{"compound": "YGa2AlN4", "space_group": "P2/m", "method": "PBE", "calculated E_gap [eV]": 1.01}
{"compound": "BAlNP (11-20)", "space_group": "R3m", "system": "7.9 Å thick", "method": "WC", "calculated E_gap [eV]": 0.90}
{"compound": "AlN", "space_group": "F-43m", "method": "GW (G0W0 from PBEsol)", "calculated E_gap [eV]": 4.83, "experimental value": "band gap 5.34 eV (zinc blende, indirect)"}
{"compound": "SrIn2Ag", "space_group": "P4/mmm", "method": "PBEsol", "calculated E_gap [eV]": 0.00}
{"compound": "ScInAlN3 (11-20)", "space_group": "P3m1", "system": "9.4 Å thick", "method": "PBEsol", "calculated E_gap [eV]": 0.38}
{"compound": "1T-SnSe2", "space_group": "P-3m1", "system": "sheet, 5 layers", "method": "HSEsol", "calculated E_gap [eV]": 1.10, "experimental value": "bulk SnSe2 (P-3m1): band gap 1.03 eV"}
{"compound": "chalcopyrite MgSiAs2 (110)", "system": "6.3 Å thick", "method": "r2SCAN", "calculated E_gap [eV]": 0.61, "experimental value": "bulk MgSiAs2 (I-42d): band gap 1.83 eV"}
{"compound": "Ga4Bi3Sb", "space_group": "I4mm", "method": "PBE", "calculated E_gap [eV]": 0.00}
{"compound": "BiCuSeO (100)", "space_group": "P4/nmm", "system": "9.7 Å thick", "method": "LDA", "calculated E_gap [eV]": 0.00, "experimental value": "bulk BiCuSeO (tetragonal ZrCuSiAs type, P4/nmm): band gap 0.8 eV (powder, 300 K, UV-Vis diffuse reflectance)"}
{"compound": "cubic ZrN", "method": "PBEsol", "calculated E_gap [eV]": 0.00, "experimental value": "band gap 0 eV (a metal, no gap)"}
{"compound": "GeCrTe3", "space_group": "R-3", "system": "two-dimensional structure, 1-layer", "method": "r2SCAN+D3(BJ)", "calculated E_gap [eV]": 0.69, "experimental value": "bulk GeCrTe3 (R-3): band gap 0.6 eV (indirect, approximate)"}
{"compound": "NiCuAl2", "space_group": "Imm2", "method": "LDA", "calculated E_gap [eV]": 0.00}
{"compound": "ordered AlP0.5As0.5 (11-20)", "space_group": "P3m1", "system": "4.0 Å thick", "method": "HSE06@PBE", "calculated E_gap [eV]": 2.86}
{"compound": "CsRb3IrCuC4", "space_group": "P3m1", "system": "(11-20) surface, 10.9 Å film", "method": "PBEsol", "calculated E_gap [eV]": 0.66}
{"compound": "SiGe2S6", "space_group": "C2", "method": "PBE0", "calculated E_gap [eV]": 3.44}
{"compound": "CuAl3 (11-20)", "space_group": "R-3m", "system": "8.5 Å thick", "method": "PBEsol", "calculated E_gap [eV]": 0.00}